First-principles data

| compound | space group | system | method | remark | cell volume per atom [Å³ per atom] | measured |
|---|---|---|---|---|---|---|
| LuS | F-43m | - | r2SCAN | - | 26.0 | LuS (Fm-3m): volume = 19.21 Å³/atom (diffraction) |
| ordered Sn0.1Ge0.6Si0.3 | Cm | uniaxial [100] strain of +2.4% | PBEsol | - | 23.3 | - |
| In5Ga3Te3Se5 | Cm | uniaxial [010] strain of -3% | PBE+D3(BJ) | - | 29.2 | - |
| ordered Ge0.2Si0.8C | Cm | under 4 GPa pressure | GFN1-xTB (tight binding) | - | 11.2 | - |
| Sb4Bi3Br3 | C2/m | under 2 GPa pressure | PET-OMAD-S (machine-learned potential) | - | 29.7 | - |
| Mo2SSe2Te | Pm | - | r2SCAN+D3(BJ) | - | 21.0 | - |
| Sr2TiSnO6 | P4/m | under biaxial strain of -1.5% in the (110) plane | rigid-ion Morse (force field) | doubtful | 12.5 | - |
| MnFeAlAs | P2_1 | uniaxial [100] strain of +2% | PET-OMat-S (machine-learned potential) | - | 13.2 | - |
| Ba2VOsO6 | P-3m1 | - | PBE+U | - | 13.7 | - |
| CuPt7 | Fm-3m | - | GFN1-xTB (tight binding) | - | 16.8 | volume = 14.77 Å³/atom (diffraction) |
| Ga3AlSbPAs2 | Pm | +1.5% biaxial strain in the (001) plane | PBEsol | - | 23.9 | - |
| CsCl-type LiCl | - | - | vdW-DF | - | 18.8 | LiCl (Fm-3m): volume = 17.00 Å³/atom (diffraction) |